First-principles data

La2O5Sr2 (space group Cmcm, no. 63) by r2SCAN => magnetic moment 0.00 μB per atom
MgNaSb (space group F-43m, no. 216) by r2SCAN => volume 27.7 Å³ per atom; vs experiment: MgNaSb (P4/nmm): volume 27.57 Å³/atom (diffraction)
CoLu2NiO6 (space group P2_1/c, no. 14) by HSE06 => calculated band gap 2.26 eV
Au2Bi3Pd (space group R3m, no. 160) by r2SCAN => magnetic moment 0.00 μB per atom
RbCd4As3 (space group P4/mmm) by HSE06 => calculated band gap 0.62 eV
Rb2NaCeF6 (space group Fm-3m) by r2SCAN+U (remark: the magnetic order is undecided) => largest atomic moment 0.93 μB, magnetisation 0.06 T, lead of parallel spins over the best other order 0.0 meV per magnetic atom
BeH8Li2N4 (space group I-42m, no. 121) by HSE06 => calculated least direct gap 4.71 eV, density 1.27 g/cm³
Sr2NiSbO6 (space group I4/m) by r2SCAN+U => largest atomic moment 1.15 μB, magnetisation 0.10 T, lead of parallel spins over the best other order 10 meV per magnetic atom
Ca2InMg3 (space group P6_3/mmc, no. 194) by r2SCAN => formation energy -0.29 eV per atom
ruthenium diselenide (space group P2_1/m, no. 11) by r2SCAN => magnetic moment 0.00 μB per atom
Cs5GdS4 (space group P4_2/nmc, no. 137) by PBE => largest atomic moment 6.91 μB, magnetisation 0.15 T, lead of parallel spins over the best other order 0.0 meV per magnetic atom
Cl7Co2Fe (space group C2/m, no. 12) by r2SCAN+U (remark: the magnetic order is undecided) => largest atomic moment 4.05 μB, magnetisation 0.05 T, lead of parallel spins over the best other order -1 meV per magnetic atom
Al2CeRe4 (space group Cmmm, no. 65) by PBE => largest atomic moment 0.34 μB, magnetisation 0.00 T, size of the spin polarisation at Fermi level 0.0 %, lead of parallel spins over the best other order -1 meV per magnetic atom
FeGa2 (space group I-42d, no. 122) by r2SCAN => magnetic moment 0.00 μB per atom
AlCuF6K (space group P-42_1m, no. 113) by r2SCAN => calculated least direct gap 1.53 eV
MgNaPS4 (space group I-4, no. 82) by r2SCAN => volume 22.2 Å³ per atom
Os2Si2Th (space group I4/mmm, no. 139), spin polarization neglected by r2SCAN => shear modulus 104 GPa, Young's modulus 265 GPa
Au2Eu3 (space group R-3, no. 148) by r2SCAN => density 9.49 g/cm³, energy above competing phases -9 meV/atom, cohesive energy 3.42 eV/atom, states at Fermi level 0.73 per eV per atom
La3OSi (space group Pm-3m, no. 221) by r2SCAN => magnetic moment 0.00 μB per atom
BeEuF7Y (space group R3, no. 146) by r2SCAN => density 4.85 g/cm³, energy above competing phases 175 meV/atom, cohesive energy 5.55 eV/atom
Li2BeTiO4 (space group Pc) by r2SCAN (remark: the crystal is unstable) => oxidation limit against Li 3.41 V, reduction limit against Li 1.40 V, width of the voltage window against Li 2.00 V
LiFe6Ge6 (space group P6/mmm) by r2SCAN => magnetic moment 0.00 μB per atom
Cs3TlPb4 (space group Cmcm) by DD-r2SCANH with spin-orbit coupling => excess of the least direct gap over the band gap by DD-r2SCANH 0.07 eV
LuPt2Sb (space group P6_3/mmc, no. 194) by PBE => magnetic moment 0.00 μB per atom
TeO2 (space group P-421m) by r2SCAN+rVV10, harmonic => lowest optical phonon at Γ (negative if imaginary) by r2SCAN 91 cm⁻¹, highest phonon at Γ without the LO shift by r2SCAN 787 cm⁻¹, lowest phonon among the waves that double the cell (negative if imaginary) by r2SCAN 28 cm⁻¹, most imaginary phonon (negative, or 0 if there is none) by r2SCAN 0 cm⁻¹, top of the phonon spectrum by r2SCAN 810 cm⁻¹, mean phonon frequency by r2SCAN 327 cm⁻¹; vs experiment: TeO2 (P43212): highest zone-centre phonon 786 cm⁻¹ (single crystal, 85 K, Raman scattering)
Al3FeRh4 (space group Im-3m, no. 229) by PBE => calculated band gap 0.00 eV
BaH6Mn2 (space group P6/mmm, no. 191) by r2SCAN => density 4.10 g/cm³, energy above competing phases -82 meV/atom, cohesive energy 2.84 eV/atom, states at Fermi level 0.24 per eV per atom
Gd6S11 (space group Pm, no. 6) by PBE => density 5.91 g/cm³, cohesive energy 5.11 eV/atom
CoNi2Ta2 (space group I4/mmm, no. 139) by r2SCAN => density 13.20 g/cm³, cohesive energy 6.25 eV/atom, states at Fermi level 0.51 per eV per atom
potassium monoxide (space group Pnma, no. 62) by r2SCAN => formation energy -1.14 eV per atom; vs experiment: K2O (Fm-3m): formation enthalpy -361.5 kJ/mol (298 K)
cubic perovskite TlNiF3 (space group Pm-3m) by r2SCAN => formation energy -2.14 eV per atom
BaPbTi2O6 (space group I4mm) by r2SCAN => largest longitudinal piezoelectric stress coefficient e 5.70 C/m², largest longitudinal piezoelectric strain coefficient d 108.8 pC/N, largest longitudinal piezoelectric voltage coefficient g 203.5 mV m/N, largest piezoelectric shear coefficient of any cut 91.1 pC/N, hydrostatic piezoelectric coefficient 73.3 pC/N, largest coupling k² of a plate's longitudinal thickness vibration 56.9 %